Calculated properties

Q: What does r2SCAN+rVV10 give for BPSe3 [P-3]?
A: The ΔHf is -0.21 eV/atom.

Q: What does r2SCAN meta-GGA give for TiMoFe4 [F-43m]?
A: The calculated band gap is 0.00 eV.

Q: What does r2SCAN+U give for SrAcFeTaO6 [Pc]?
A: The average volume per atom is 13.3 A^3/atom.

Q: What does r2SCAN meta-GGA give for Rh2S3 [R-3c]?
A: The theoretical density is 6.14 g/cm3 and the cohesive energy Ec is 4.58 eV/atom.
In experiments on Rh2S3 (Pbcn), the cohesive energy is 4.61 eV per atom. In experiments on Rh2S3 (orthorhombic, Pbcn), the density is 6.4 g/cm³.

Task: estimate the HSEsol result for KLiMg2Sb2 [P-3m1].
Answer: calculated lowest direct bandgap 2.09 eV, calculated band gap including spin-orbit coupling 1.50 eV, theoretical density 3.41 g/cm3 and energy relative to the most stable decomposition products 57 meV/atom

Q: What does r2SCAN meta-GGA give for Fe2Pd3Pt3 [R-3m]?
A: The maximum local moment m_max is 3.56 Bohr magnetons, the magnetization is 0.93 T, the magnitude of the spin polarisation of the Fermi-level density of states is 32 % and the energy of the lowest non-ferromagnetic order relative to the ferromagnetic state is 24 meV per magnetic atom.

Q: What does r2SCAN+U give for CrO(PO4) [P4/n]?
A: The maximum local moment m_max is 0.83 Bohr magnetons, the magnetization is 0.14 T and the energy of the lowest non-ferromagnetic order relative to the ferromagnetic state is 1 meV per magnetic atom.

Q: What does DD-r2SCANH give for AlBO3 [I-4m2]?
A: The calculated band gap is 9.91 eV.

Q: What does r2SCAN+rVV10 give for Sc2TaS5 [P-3]?
A: The ΔHf is -1.76 eV/atom.

Q: What does r2SCAN meta-GGA give for GdTaO4 [P21/c]?
A: The average volume per atom is 12.7 A^3/atom.
Measurements on GdTaO4 (P2/c) find a volume of 12.61 Å³/atom (diffraction).

Q: What does HSE06 hybrid DFT give for Na2CdTe2 [Ibam]?
A: The calculated lowest direct bandgap is 2.23 eV.

Task: estimate the r2SCAN meta-GGA result for BaPdSc2O6 [P2_1/c].
Answer: average volume per atom 13.2 A^3/atom

Task: estimate the r2SCAN meta-GGA result for Cs3TmSb2 [Ibam].
Answer: theoretical density 4.46 g/cm3 and energy relative to the most stable decomposition products -31 meV/atom

Task: estimate the r2SCAN meta-GGA result for the (100) facet of KClF4 [I4/mcm].
Answer: ionization energy 7.72 eV

Q: What does r2SCAN meta-GGA give for NaTaWN4 [Pm]?
A: The average volume per atom is 13.3 A^3/atom.

Q: What does r2SCAN+rVV10 give for RhVS3 [P3m1]?
A: The total magnetic moment per atom is 0.00 Bohr magnetons per atom.

Q: What does r2SCAN+U give for NiCoO3 [Fddd]?
A: The maximum local moment m_max is 1.63 Bohr magnetons, the magnetization is 0.00 T and the energy of the lowest non-ferromagnetic order relative to the ferromagnetic state is -25 meV per magnetic atom.

Q: What does r2SCAN meta-GGA give for Mg2Ga2O3 [Cm]?
A: The total magnetic moment per atom is 0.00 Bohr magnetons per atom.

Task: estimate the r2SCAN meta-GGA result for SrCr3Ga5 [P3m1].
Answer: ΔHf -0.24 eV/atom

Q: What does rev-vdW-DF2 give for Hf25Te52 [P-3]?
A: The average volume per atom is 30.1 A^3/atom.

Q: What does DFT (PBEsol) give for FeCuAlGe [F-43m]?
A: The shear modulus is 29 GPa and the Young's modulus (Y) is 83 GPa.

Q: What does r2SCAN+DMFT at 600 K with a fixed double counting give for Hf2Mn4CuGa2C3 [Cmcm] (double counting: fixed, bands: r2scan, kelvin: 600)?
A: The relative DMFT spectral weight of the magnetic ions at the poorer gap edge (taken as 0 for no gap or a gap set by a wide band) is 0.00 %.

Q: What does r2SCAN+rVV10 give for Y2ZnNiSe5 [C2/m]?
A: The average volume per atom is 25.3 A^3/atom.

Task: estimate the r2SCAN meta-GGA result for CaAuAlO4 [P2_12_12_1].
Answer: theoretical density 6.00 g/cm3 and cohesive energy Ec 5.10 eV/atom

Task: estimate the r2SCAN meta-GGA result for Ga2HfTaN5 [P6_3mc].
Answer: theoretical density 8.60 g/cm3, energy relative to the most stable decomposition products 157 meV/atom, cohesive energy Ec 5.88 eV/atom and DOS at the Fermi level 0.12 per eV per atom

Task: estimate the r2SCAN+rVV10 result for BiSbS [Pmmn].
Answer: ΔHf -0.15 eV/atom

Q: What does r2SCAN+U give for Li4Mn3V(PO4)4 [Pm] (remark: the magnetic order is undecided)?
A: The maximum local moment m_max is 4.24 Bohr magnetons, the magnetization is 0.08 T and the energy of the lowest non-ferromagnetic order relative to the ferromagnetic state is -12 meV per magnetic atom.

Q: What does r2SCAN+rVV10 give for InSn2As [Pmmn]?
A: The bulk modulus is 48 GPa.

Task: estimate the r2SCAN meta-GGA result for Mn5AgGe4 [P4/nmm] (remark: the magnetic order is undecided).
Answer: maximum local moment m_max 3.98 Bohr magnetons, magnetization 0.00 T, magnitude of the spin polarisation of the Fermi-level density of states 0.00 % and energy of the lowest non-ferromagnetic order relative to the ferromagnetic state -41 meV per magnetic atom

Q: What does r2SCAN+rVV10 give for the (310) facet of V4Pd [I4/m]?
A: The workfunction is 3.93 eV.

Q: What does r2SCAN meta-GGA give for Al4SiC2 [P3m1]?
A: The average volume per atom is 13.4 A^3/atom.

Q: What does r2SCAN meta-GGA give for SrSc2TiS6 [P2_1/c]?
A: The theoretical density is 3.20 g/cm3, the energy relative to the most stable decomposition products is 25 meV/atom and the cohesive energy Ec is 5.27 eV/atom.